DFT results

crystal; symmetry; case; functional; remark; result; lab value
Ba8V7O22; C2/m; -; r²SCAN+U; -; calculated direct gap E_g^dir 0.57 eV; -
calcium wolframate; I4_1/a; -; DFT-r2SCAN; -; "calculated direct gap E_g^dir 4.60 eV; calculated E_g (with SOC) 4.56 eV"; -
luzonite-type In3GaAs4; P-43m; -; r²SCAN+rVV10; -; calculated direct gap E_g^dir 0.26 eV; In3GaAs4 (alloy, F-43m): band gap = 0.57 eV (13 K, photoluminescence)
C20H10BF2N3S4; P-1; -; r²SCAN+rVV10; -; calculated direct gap E_g^dir 1.79 eV; -
TiNb3O6; R-3; -; DFT-r2SCAN; -; calculated direct gap E_g^dir 0.89 eV; -
Bi14PdBr16; P-1; -; r²SCAN+rVV10; -; "calculated direct gap E_g^dir 1.26 eV; calculated E_g (with SOC) 0.90 eV"; -
pyrochlore gadolinium stannate; -; -; DFT-r2SCAN; -; "calculated direct gap E_g^dir 3.61 eV; calculated E_g (with SOC) 3.60 eV"; band gap = 4.9 eV (experimental value quoted from Pei et al.)
high-pressure delta-divanadium pentoxide; -; -; DFT-r2SCAN; -; calculated direct gap E_g^dir 1.80 eV; V2O5 (Pmmn): smallest direct gap = 2.3 eV (powder, diffuse reflectance)
SnV2O7; Pa-3; -; DFT-r2SCAN; -; "calculated direct gap E_g^dir 3.17 eV; calculated E_g (with SOC) 3.16 eV"; -
ZrSnSeS3; Pmn2_1; -; r²SCAN+rVV10; -; "calculated direct gap E_g^dir 0.85 eV; calculated E_g (with SOC) 0.28 eV"; -
Ag2CoScF7; Imma; -; r²SCAN+U; -; calculated direct gap E_g^dir 2.10 eV; -
SrMnI4; C2/m; -; r²SCAN+U+rVV10; -; "calculated direct gap E_g^dir 3.34 eV; calculated E_g (with SOC) 3.18 eV"; -
TlCaSeBr; R3m; -; r²SCAN+rVV10; -; "calculated direct gap E_g^dir 2.96 eV; calculated E_g (with SOC) 2.38 eV"; -
Cr0.5Mo0.5Si2; P6_222; random solid solution; DFT-HSE06; -; "calculated direct gap E_g^dir 1.31 eV; calculated band gap bowing parameter -0.11 eV"; -
CeSe2Cl2; C2/m; -; r²SCAN+rVV10; -; calculated direct gap E_g^dir 0.47 eV; -
FeTaTe3; P2_1/m; -; r²SCAN+rVV10; -; "calculated direct gap E_g^dir 0.18 eV; calculated E_g (with SOC) 0.00 eV"; -
Cu2TcCl6; R-3; -; r²SCAN+rVV10; -; calculated direct gap E_g^dir 0.90 eV; -
Dy0.5La1.5O3; Ia-3; random solid solution; DFT-HSE06; 4f levels left out; "calculated direct gap E_g^dir 5.14 eV; calculated band gap bowing parameter 0.64 eV"; -
YPSe2S2; P-1; -; r²SCAN+rVV10; -; calculated direct gap E_g^dir 1.81 eV; -
PdS0.75Se0.25; P4_2/m; random solid solution; DFT-HSE06; -; calculated direct gap E_g^dir 1.02 eV; -
TeOF2; P2_1; -; r²SCAN+rVV10; -; "calculated direct gap E_g^dir 4.77 eV; calculated E_g (with SOC) 4.63 eV"; -
Mg3SeS2; Immm; -; DFT-r2SCAN; -; calculated direct gap E_g^dir 2.97 eV; -
claudetite II (arsenious oxide); -; -; r²SCAN+rVV10; -; calculated direct gap E_g^dir 3.86 eV; band gap = 4.0 eV (monoclinic)
Ag2CO3; C2/c; -; r²SCAN+rVV10; -; calculated direct gap E_g^dir 1.75 eV; -